Compound; Space group; Case; Method; Remark; Result; experiment
hexagonal HoCo3B2; P6/mmm, No. 191; -; hybrid DFT (HSE06); doubtful: the cells may be in different spin or electronic states, so their differences needn't come from the stated change; magnetization M 0.87 μB/atom; saturation moment per atom = 1.627 μB (magnetization at 4.2 K up to 7 T)
rhombohedral Pt3Cu2; R-3m, No. 166; under 16 GPa; MEAM (force field); -; wavenumber of the lowest-lying optical phonon at the Brillouin zone centre (negative if imaginary) 50.91 1/cm; -
rhombohedral Zn3MoO6; R3, No. 146; biaxially strained by +1% in the (0001) plane; DFT (r2SCAN); -; atomic volume 11.0 Å³/atom; -
monoclinic Cs2Li3At5; C2/m, No. 12; biaxially strained by +1.2% in the (100) plane; hybrid DFT (HSE06); -; calculated bandgap 3.73 eV; -
anti-Ruddlesden-Popper Ca4Sb2O; I4/mmm, No. 139; fixed Ca4Bi2O cell; evGW0@r²SCAN; -; calculated bandgap 2.21 eV; -
tetragonal NiCu2Al; P4/mmm, No. 123; -; vdW-DF3-opt1; -; atomic volume 11.6 Å³/atom; -
monoclinic Ti4Rh3Au5; C2/m, No. 12; -; DFT (LDA); -; E_f -0.47 eV/atom; -
orthorhombic InGa3PAs3; Pmm2, No. 25; -; vdW-DF3-opt1; -; calculated bandgap 0.21 eV; -
tetragonal B2GaAl2N5; I-4m2, No. 119; -; TM; -; atomic volume 8.6 Å³/atom; -
monoclinic Be3CdSe2Te2; C2, No. 5; -; DFT (LDA); doubtful: it includes the strain energy of another functional's geometry; E_f -0.49 eV/atom; -
hexagonal TiRu3; P63/mmc, No. 194; -; hybrid DFT (HSE06); -; wavenumber of the lowest-lying optical phonon at the Brillouin zone centre (negative if imaginary) 12.00 1/cm; -
trigonal Na3ClF2; P-3m1, No. 164; -; B1WC; -; wavenumber of the lowest-lying optical phonon at the Brillouin zone centre (negative if imaginary) 104.8 1/cm; -
Ge2As2Te5; P-3m1; -; HISS; -; calculated bandgap 0.59 eV; -
tetragonal LuCoPO; P4/nmm, No. 129; -; DFT (r2SCAN); -; "D(E) averaged from about 0.2 eV below to about 0.2 eV above E_F 0.216 states/eV per atom; DOS spin polarization near E_F 35.02 %; maximum local spin moment 0.545 μB"; -
altaite (PbTe); -; -; DD-RSH-CAM; -; calculated bandgap 1.04 eV; band gap = 0.3 eV (rock-salt)
orthorhombic Mg2InPN4; Pmn21, No. 31; -; PBEsol+D3(BJ); doubtful: it includes the strain energy of another functional's geometry; E_f -0.88 eV/atom; -